TaNSe (001) in P2_1/c, film thickness 11.2 Å by PBEsol → VBM depth below vacuum 5.6 eV
GaN (10-10), film thickness 5.5 Å by PBEsol → surface formation energy 1.6 J/m²
YInB2N4 (010) in Cm, film thickness 7.2 Å by HSE06@PBE → EA 2.9 eV
Si3H, neutral H vacancy in a sheet, 32-atom cell by HSE06@PBE → computed HOMO-LUMO energy gap ΔE_HL 0.972 eV, total magnetic moment per cell 1 μB, highest spin moment of any atom 0.221 μB
ordered MoS1.5Se0.5 in Cm by PBE+D3(BJ) → computed energy gap 0.7 eV; vs lab value: MoS1.5Se0.5 (alloy, P63/mmc): optical gap = 1.79 eV (1 layer, photoluminescence)
delta′-Ti2N by PBEsol → density of states within about 0.2 eV of the Fermi energy 0.421 states/eV per atom
BN in P-6m2, sheet, 3 layers by HSE06@PBE → EA 0.8 eV; vs lab value: BN (cubic, F-43m): electron affinity = -0.3 eV
D1a WNi4 (110), film thickness 4.0 Å by PBEsol → WF 4.7 eV
ordered ZnSe0.25Te0.75 in Amm2 by PBEsol → a-axis length 4.223 angstrom, b-axis lattice constant 8.438 angstrom, c-axis length 11.91 angstrom
Ta3Ti (010) in Cmmm, film thickness 7.0 Å by LDA → density of states within about 0.2 eV of the Fermi energy 1.645 states/eV per atom
Ti4AlSi3 in I4/mmm, substitutional As impurity at the Si site (next to 2 Al, 2 Si and 8 Ti), 1 out of 12 by rev-vdW-DF2 (remark: doubtful: it includes the strain energy of another functional's geometry) → energy of substitution 0.3 eV
TiRuO4 (100) in P-42_1m, film thickness 7.0 Å by MACE-MPA-0 (machine-learned potential) → surface formation energy 0.9 J/m²
ordered In0.5Ga0.5N (010) in Pmc2_1, film thickness 11.8 Å by HSE06@PBE → VBM depth below vacuum 5.9 eV
zinc-blende GaSb in F-43m by LDA → longitudinal sound velocity v_l (polycrystalline) 4.148 km s⁻¹, polycrystalline transverse sound velocity 2.382 km s⁻¹, elastic Debye temperature θ_D 260.1 K; vs lab value: longitudinal speed of sound = 4.26 km/s (298 K), transverse speed of sound = 2.52 km/s, Debye temperature = 265 K (bulk value)
ordered Hf0.5Zr0.5O2, (010) slab, thickness ≈ 10 Å, indices referred to the ordered cell, S substituted for the outermost O by PBE → EA 4.6 eV
NaPtInPb in F-43m by LDA → density of states within about 0.2 eV of the Fermi energy 0.346 states/eV per atom, mean Fermi velocity ⟨v_F⟩ 8.651 10⁵ m/s
Pt3Se4Te2 in P3m1, 2D sheet, layer count 1 by PBE+D3(BJ) (remark: doubtful) → WF 4.8 eV
akimotoite (MgSiO3) in R-3, (0001) surface, 4.6 Å film by PBE+D3(BJ) (remark: doubtful: it includes the strain energy of another functional's geometry) → surface formation energy 1.5 J/m²
L12 TiCo3 in Pm-3m by PBEsol → a-axis length 3.543 angstrom, mass density 8.392 g/cm³, average nearest-neighbor distance 2.505 angstrom, minimum distance between any two atoms 2.505 angstrom; vs lab value: a = 3.614 Å (cubic)
ordered Cd0.25Zn0.75S0.5Se0.5 in P3m1 by PBE → elastic tensor component C13 35.21 GPa, elastic tensor component C33 113.2 GPa, elastic tensor component C44 20.55 GPa
ordered In0.5Ga1.5BP3 in C2 by MACE-MPA-0 (machine-learned potential) → G_H 41.58 GPa, Young's modulus E in the Hill approximation 106.0 GPa, maximum zone-centre phonon frequency ω_max of the modelled cell 479.6 cm-1, ν (Hill average) 0.275, H_V (empirical estimate) 6.279 GPa, longitudinal sound velocity v_l (polycrystalline) 5.739 km s⁻¹
Ni2In3 in P-3m1 by PBEsol → density of states within about 0.2 eV of the Fermi energy 0.333 states/eV per atom
NbCd3 (111) in Pm-3m, film thickness 9.8 Å by PBEsol → surface formation energy 1.5 J/m²
TaWCN in Pmm2 by r2SCAN → density of states within about 0.4 eV of the Fermi energy 0.087 states/eV per atom
NiCuAl2 in P4/mmm, (110) surface, 4.1 Å film by PW91 (remark: doubtful: it includes the strain energy of another functional's geometry) → surface formation energy 1.2 J/m²
Ge2SSe, sheet by SCAN → VBM depth below vacuum 4.8 eV
FeB-type TiSi in Pnma, substitutional Ta impurity at the Ti site, dopant: Ta, 6.25% by PBEsol → density of states within about 0.4 eV of the Fermi energy 0.413 states/eV per atom
GeSi3C3Sn in P3m1, N substituting for C (next to 4 Si), 16.7% N by RPBE+D3 → density of states within about 0.4 eV of the Fermi energy 0.175 states/eV per atom
ZrSSe in P3m1, sheet, 3 layers by HSE06@PBE → EA 4.8 eV
In3NPAs in P3m1, C substituting for P, 1 in 4 by PET-MAD-S 1.6 (machine-learned potential) → energy of substitution 2.6 eV
BiVP2Br2 in Pm by LDA (remark: doubtful) → density of states within about 0.2 eV of the Fermi energy 0.354 states/eV per atom
ilmenite-type MgSnO3 (0001) in R-3, film thickness 9.3 Å by LDA → surface formation energy 1.2 J/m²